First-principles data

* Al4AsSb3 on AlGa3Sb4 at +0% strain, cation first: PBEsol magnitude of the barrier strain 1.43 %
* TbScNi2Sb2 (P-4m2): r2SCAN enthalpy of formation -0.98 eV/atom
* orthorhombic antiperovskite Ca₃PN: r2SCAN+rVV10 magnetization M 0.00 μB per atom
* CuZrAs₂ (P4/nmm, #129): r2SCAN calculated bandgap energy 0.00 eV
* TiInSeBr₅ (Pc, #7): r2SCAN+rVV10 density 4.59 g cm⁻³, signed distance to the hull of all other phases (positive above) 27 meV/atom, atomization energy per atom 3.35 eV/atom
* B2AsP (I-42d): r2SCAN+rVV10 density 4.21 g cm⁻³, signed distance to the hull of all other phases (positive above) 9 meV/atom, atomization energy per atom 5.11 eV/atom
* monoclinic tungsten diphosphide: r2SCAN volume per atom 14.7 A^3/atom [observed: volume = 14.60 Å³/atom (diffraction)]
* Hf2NiGa8 (P4/mmm): r2SCAN enthalpy of formation -0.37 eV/atom
* Pd2GaAl (P21), (100) surface: RPBE RPBE adsorption energy of H 0.35 eV, E_ads of CO (RPBE) -0.65 eV, ΔE(*H) − ΔE(*CO) (GGA-RPBE) 1.00 eV
* CaPoO₃ (Pnma, #62): r2SCAN enthalpy of formation -2.02 eV/atom
* GdBC (P6̄m2, #187), face: (0 0 1): PET-OMat, on slabs that it relaxed and DFT didn't ⟨γ⟩_Wulff (MLIP-only slab relaxation) 0.68 J m-2, fraction of the equilibrium crystal shape covered by its dominant {hkl} family, from slabs relaxed only with a machine-learning potential 56 %, Wulff shape flatness (slabs relaxed with an MLIP only) 1, equilibrium crystal shape (ECS) elongation from MLIP-only slab relaxations 1.87, sphericity of the equilibrium crystal shape (MLIP-only slab relaxation) 0.89, relative area of {001} on the equilibrium crystal shape (ECS), from slabs optimised with an ML interatomic potential alone 12 %
* AcIn (Pm-3m): r2SCAN+rVV10 volume per atom 34.1 A^3/atom
* CaSiSe3 (P-1): r2SCAN magnetization M 0.00 μB per atom
* V₂HfC (P4/nmm, #129): r2SCAN+rVV10 volume per atom 13.4 A^3/atom
* threefold-coordinated F next to Ti in HfO₂ at Δμ(O) = −4 eV: VASP (HSE06 single points, Freysoldt) first-electron trap depth 2.46 eV, ionic relaxation energy for the first excess electron 0.890 eV, binding energy 0.0344 eV
* Cd(HF)(AsF6)2 (P21/c): PBE0 volume per atom 14.1 A^3/atom [observed: volume = 13.16 Å³/atom (200 K, diffraction)]
* Cd2OBr2 (P-3m1): r2SCAN+rVV10 magnetization M 0.00 μB per atom
* Ti₂La₂Ge₂H₃ (I4/mmm, #139): r2SCAN+rVV10 volume per atom 16.2 A^3/atom
* cadmium metaphosphate (CdP₂O₆) (C2/c, #15): an optimally tuned hybrid with spin-orbit coupling calculated bandgap energy 8.31 eV
* AuPt (Pm, #6): PBE volume per atom 16.7 A^3/atom
* HS–Si–CH2–Si–F dimers: Quantum ESPRESSO (PBE, equivalent core) Si 2p chemical shift for the right-hand atom 1.27 eV
* InP doped with cadmium to a concentration of 1.1×10¹⁵ cm⁻³ at a strain of +0.6%: VASP (r2SCAN) EB 42.1 meV, RMS radius 2.42 nm
* Bi₂Ge₃O₉ (P6₃/m, #176): r2SCAN density 6.16 g cm⁻³, signed distance to the hull of all other phases (positive above) 21 meV/atom, atomization energy per atom 4.63 eV/atom
* LiCsS (P4/nmm, #129): r2SCAN+rVV10 magnetization M 0.00 μB per atom